Crystal	Space group	Case	Functional	Remark	Result	measured
ZnBiI	Cmcm	-	PET-OMat-S+D3(BJ) (machine-learned potential)	without LO-TO splitting	top optical phonon 191 cm-1	-
Nb₃C₂	C2/m	-	r2SCAN	-	electron-phonon coupling constant λ 0.519; electrons' mean free path at 300 K 3.989 nm	-
InBN₂	P4̄m2	-	HSE06	-	theoretical band gap 2.0 eV	-
Fr₂ScInI₆	Fm3̄m	-	HSE06	-	theoretical band gap 2.9 eV	-
NO₂	Im3̄	at 1 GPa	rVV10	-	theoretical smallest direct gap 2.592 eV	-
H2SeCl	P1	at 4 GPa	rVV10	-	longest distance from Cl to its first shell of neighbours 1.348 Å; change in volume -19.67 %	-
Co₄HfV₃	Im3̄m	-	r2SCAN	-	net moment 0.9 μB/atom	-
WFe₂	Fd3̄m	-	r2SCAN	-	volume 13 Å³/atom	-
Mo2MnVPt4	Cmmm	-	r2SCAN	doubtful	energy of formation -0.4 eV/atom	-
MgCd₃S₂Se₂	R3m	-	r2SCAN+rVV10	-	energy of formation -0.9 eV/atom	-
Ni₄Bi₃PTe₄	P3m1	-	rVV10	-	density of states within about 0.4 eV of the Fermi level 0.517 states/eV per atom; shear modulus (Hill average) 16.96 GPa; Young's modulus (Hill average) 45.36 GPa; elastic constant C11 89.08 GPa; elastic constant C12 38.18 GPa; elastic constant C13 31.83 GPa	-
Hf6N2O	P-31m	-	TM	-	energy of formation -1.5 eV/atom	-
SrWF₆	P312	-	PBEsol+U	-	bulk modulus 27 GPa	-
Ti₃NbNi₂	P4/mmm	-	LDA	doubtful: it includes the strain energy of another functional's geometry	energy of formation -0.2 eV/atom	-
PtAuNi₂Si₂	P3m1	-	HSE06	doubtful: it includes the strain energy of another functional's geometry	energy of formation -0.3 eV/atom	-
Hg₅ZnS₂Te₄	P3m1	-	PBEsol	-	elastic constant C44 12.76 GPa; Poisson's ratio (Hill average) 0.357; longitudinal speed of sound in a polycrystal 2.971 km/s; transverse speed of sound in a polycrystal 1.399 km/s; elastic Debye temperature 150.6 K	-
LiSr₂AuO₄	P4/mmm	-	HSE06	-	elastic constant C13 30.13 GPa; elastic constant C33 168.0 GPa; elastic constant C44 36.60 GPa; Poisson's ratio (Hill average) 0.288; longitudinal speed of sound in a polycrystal 4.896 km/s; transverse speed of sound in a polycrystal 2.672 km/s	-
CaLu2Ru	P4/mmm	-	LDA	doubtful	mean Fermi velocity 2.750 10⁵ m/s	-
Rb₂YBiS₄	P2/m	at 4 GPa	HSE06	-	lowest optical phonon at the zone centre (negative if imaginary) 57.23 cm⁻¹	-
L12 Fe₃Ge	-	(001) plane strained biaxially by +0.8%	HSE06	-	net moment 2.1 μB/atom	unstrained Fe3Ge (Pm-3m): net moment = 1.65 μB/atom (by magnetisation measurements)
In₂At₃	I4₁/amd	-	LDA	doubtful: the k-mesh, or the interpolation on it, may be too coarse	density of states within about 0.2 eV of the Fermi level 0.207 states/eV per atom	-
KN3	R-3m	+2.25% shear strain between [1-100] and [11-20]	r2SCAN	-	lowest optical phonon at the zone centre (negative if imaginary) 123.0 cm⁻¹; mean electronic relative permittivity 2.141; long-wavelength refractive index (mean over directions) 1.463	unstrained KN3 (I4/mcm): electronic permittivity = 2.3
BaSr₃In₄N₄	I4mm	-	SG4	-	density of states within about 0.4 eV of the Fermi level 0.205 states/eV per atom; energy of mixing from SrInN and BaInN in the P4/nmm structure 13.01 meV/atom	-
ordered Ba₀.₅Ca₀.₅O	P6₃/mmc	-	HSE06	-	lowest optical phonon at the zone centre (negative if imaginary) 67.05 cm⁻¹	-